DFT results

With r²SCAN, for the best-conducting or the mean polarisation, we obtain for W5O14 [Cmmm, No. 65] an energy of the lowest-lying plasmon mode for the most conducting or the mean polarization of 1.91 eV.
With DFT-r2SCAN, we obtain for LaTaO4 [C2/c, No. 15] a volume of 13.8 Å3/atom. In the lab, LaTaO4 (Cmc21) shows a volume of 13.61 Å³/atom (diffraction).